Crystal	Symmetry	System	Method	Remark	Result	lab value
orthorhombic V2O5	Pmmn	phosphorus incorporated on the oxygen sublattice (1-fold site), 1/20 substitution	r2SCAN+rVV10	-	calculated largest energy gap near the Fermi level 1.260 eV; calculated E_LUMO − E_HOMO 0.000 eV	undoped V2O5 (Pmmn): optical gap 2.31 eV (powder, diffuse reflectance)
triclinic Ca2NiTe4O10Cl2	P-1	neutral chlorine self-interstitial, cell size N_atoms = 38	MS-B86bl	doubtful	calculated largest energy gap near the Fermi level 0.736 eV	-
KMnCl3	P-1	Cr substituting for Mn, 1 in 6	DD-RSH-CAM	-	calculated largest energy gap near the Fermi level 7.972 eV; calculated E_LUMO − E_HOMO 7.972 eV; net magnetic moment of the simulation cell (spin only) 1 μB; max. atomic spin moment m_s 4.594 μB	-
monoclinic SrB2F8	C2/m	-	DD-r2SCANH	-	calculated largest energy gap near the Fermi level 14.88 eV; calculated E_LUMO − E_HOMO 14.88 eV	-
orthorhombic Sn3Si4Ge7	Imm2	-	HSE06	-	calculated largest energy gap near the Fermi level 0.525 eV; calculated E_LUMO − E_HOMO 0.525 eV	-
cubic SnO2	Pa-3	-	HSE12s	-	calculated largest energy gap near the Fermi level 3.086 eV; calculated E_LUMO − E_HOMO 3.086 eV	SnO2 (rutile, P42/mnm): band gap 3.7 eV
trigonal InGa4Al3Se8	P3m1	neutral indium antisite on the gallium site (site 1 of 4), cell size N_atoms = 64	HSE06+D3	-	calculated largest energy gap near the Fermi level 1.865 eV; calculated E_LUMO − E_HOMO 1.865 eV	-
triclinic Ga2Al3N2P3	P1	silicon incorporated on the aluminum sublattice (site 2 of 3), 1/9 substitution	HSE06	-	calculated largest energy gap near the Fermi level 0.498 eV; calculated E_LUMO − E_HOMO 0.000 eV	-
Cd3SSeTe	P63mc	Br substituting for S, 1 in 6	HSE06	doubtful	calculated largest energy gap near the Fermi level 0.625 eV	-
gamma-Mg2GeO4	-	selenium incorporated on the oxygen sublattice, 1/32 substitution	HSE06	-	calculated largest energy gap near the Fermi level 3.252 eV; calculated E_LUMO − E_HOMO 3.252 eV	Mg2GeO4 (spinel, Fd-3m): optical gap 5.1 eV (film, spectroscopic ellipsometry)
2H-CuAlO2	-	platinum incorporated on the copper sublattice, 1/8 substitution	r2SCAN	-	calculated largest energy gap near the Fermi level 1.305 eV; calculated E_LUMO − E_HOMO 0.000 eV	-
rhombohedral PbB2ZrO6	R-3	neutral vacant oxygen site, cell size N_atoms = 30	HSE06	-	calculated largest energy gap near the Fermi level 3.086 eV; calculated E_LUMO − E_HOMO 3.086 eV	-
tetragonal SnGe6Si	I-4	-	GW (G₀W₀@r2SCAN)	-	calculated largest energy gap near the Fermi level 0.686 eV; calculated E_LUMO − E_HOMO 0.686 eV	-
trigonal LiSrCuF6	P312	-	HSE06	-	calculated largest energy gap near the Fermi level 4.733 eV; calculated E_LUMO − E_HOMO 4.181 eV; max. atomic spin moment m_s 1.313 μB	-
MgHgZn2Te4	P3m1	neutral Te vacancy (next to 3 Hg and 1 Zn), 32-atom cell	HSE06	-	calculated largest energy gap near the Fermi level 0.735 eV; calculated E_LUMO − E_HOMO 0.735 eV	-
elpasolite Rb2NaCuF6	-	gold incorporated on the copper sublattice, 1/4 substitution	HSE06	-	calculated largest energy gap near the Fermi level 3.498 eV; calculated E_LUMO − E_HOMO 2.035 eV; net magnetic moment of the simulation cell (spin only) 4 μB; max. atomic spin moment m_s 1.208 μB	-
orthorhombic CaF2	Pnma	gallium incorporated on the calcium sublattice, 1/8 substitution	GW (G₀W₀@r2SCAN)	doubtful	calculated largest energy gap near the Fermi level 4.036 eV	undoped CaF2 (Fm-3m): band gap 12.0 eV (298 K)
In2Ga3Al2Sb7	Imm2	-	r2SCAN+D3(BJ)-ATM	-	calculated largest energy gap near the Fermi level 0.587 eV; calculated E_LUMO − E_HOMO 0.587 eV	-
pyrite-type GeN2	-	phosphorus incorporated on the nitrogen sublattice, 1/16 substitution	mBEEF	-	calculated largest energy gap near the Fermi level 1.898 eV; calculated E_LUMO − E_HOMO 1.898 eV	-
scheelite-type ZrSiO4	-	-	HSE06	-	calculated largest energy gap near the Fermi level 6.002 eV; calculated E_LUMO − E_HOMO 6.002 eV	ZrSiO4 (amorphous): band gap 6.0 eV
fergusonite YNbO4	C2/c	-	PBEsol	-	calculated largest energy gap near the Fermi level 3.573 eV; calculated E_LUMO − E_HOMO 3.573 eV	band gap 4.56 eV (monoclinic fergusonite, powder, 300 K, diffuse reflectance)
β-MgMoO4	C2/m	Cd substituting for Mg (site 2 of 2), 1 in 8	HSE06	-	calculated largest energy gap near the Fermi level 5.350 eV; calculated E_LUMO − E_HOMO 5.350 eV	MgMoO4 (C2/m): optical gap 4.97 eV (the energy at which the edge's Urbach tails converge, from 100 to 500 K, by optical absorption, on a single crystal)
tetragonal AlB2N2P	I-4m2	tin incorporated on the aluminum sublattice, 11.1% Sn substitution	LAK	-	calculated largest energy gap near the Fermi level 1.557 eV; calculated E_LUMO − E_HOMO 0.000 eV	-
rhombohedral TlO3Cl	R3m	neutral vacant chlorine site, cell size N_atoms = 35	PBEsol	doubtful: the cell's symmetry or starting geometry may have kept it from a lower structure	calculated largest energy gap near the Fermi level 1.476 eV; calculated E_LUMO − E_HOMO 0.889 eV	-
delafossite YCuO2	R-3m	-	HSE06	-	calculated largest energy gap near the Fermi level 3.962 eV; calculated E_LUMO − E_HOMO 3.962 eV	YCuO2 (phase not stated): optical gap 3.5 eV
monoclinic Ga2AlNP2	Cm	neutral vacant phosphorus site (site 3 of 4), cell size N_atoms = 36	HSE06	-	calculated largest energy gap near the Fermi level 0.570 eV; calculated E_LUMO − E_HOMO 0.000 eV	-
CaOCl	-	sheet	r2SCAN+D3(BJ)-ATM	-	calculated largest energy gap near the Fermi level 3.701 eV; calculated E_LUMO − E_HOMO 3.701 eV	-
orthorhombic MgCd2Zn3Te6	Pmm2	-	SOGGA11-X	-	calculated largest energy gap near the Fermi level 3.551 eV; calculated E_LUMO − E_HOMO 3.551 eV	-
tetragonal Ba3NiN2O	P4/mmm	chlorine incorporated on the oxygen sublattice, 1/4 substitution	r2SCAN50	doubtful: the moment doesn't fit the electron count, so bands are partly filled on this k-mesh	calculated largest energy gap near the Fermi level 2.697 eV; calculated E_LUMO − E_HOMO 0.000 eV; net magnetic moment of the simulation cell (spin only) 8 μB; max. atomic spin moment m_s 1.474 μB	-
monoclinic Sr2Sn3O8	C2/m	sulfur incorporated on the oxygen sublattice (site 2 of 3), 1/16 substitution	ωB97X	-	calculated largest energy gap near the Fermi level 8.305 eV; calculated E_LUMO − E_HOMO 8.305 eV	-
rhombohedral CrAlF6	R-3	lead incorporated on the aluminum sublattice, 1/4 substitution	HSE06	-	calculated largest energy gap near the Fermi level 2.519 eV; calculated E_LUMO − E_HOMO 1.370 eV; net magnetic moment of the simulation cell (spin only) 11 μB; max. atomic spin moment m_s 2.851 μB	-
rhombohedral Sn3GeSi2N8	R3m	carbon incorporated on the nitrogen sublattice (next to 2 Si and 2 Sn), 1/16 substitution	OFR2	-	calculated largest energy gap near the Fermi level 0.479 eV; calculated E_LUMO − E_HOMO 0.000 eV	-